{"formula": "TaAsO5", "sg": "Pnma", "xc": "GGA-PBE", "unit-cell edge length a [angstrom]": 11.80, "lattice parameter b [angstrom]": 5.569, "c [angstrom]": 6.952, "density ρ [g/cm3]": 4.885, "nearest-neighbor distance averaged over all atoms [angstrom]": 1.760, "min. Ta–1NN distance [angstrom]": 1.914}
{"formula": "DyCo6Ge6", "sg": "P6/mmm", "xc": "GGA-PBE", "unit-cell edge length a [angstrom]": 5.100, "c [angstrom]": 7.845}
{"formula": "Ba4 O9 V2", "sg": "P63/m", "xc": "PBE+U", "unit-cell edge length a [angstrom]": 5.923, "c [angstrom]": 16.49}
{"formula": "Cu1 Gd1 Sn1", "sg": "P63mc", "case": "-1% [1-100] uniaxial strain", "xc": "GGA-PBE", "unit-cell edge length a [angstrom]": 4.543, "c [angstrom]": 7.418, "density ρ [g/cm3]": 8.448, "nearest-neighbor distance averaged over all atoms [angstrom]": 2.781, "min. Cu–1NN distance [angstrom]": 2.693, "longest Cu bond length in the first coordination shell [angstrom]": 3.084, "experimental value": "unstrained Cu1 Gd1 Sn1 (P63mc): a = 4.534 Å (single crystal, single-crystal X-ray diffraction)"}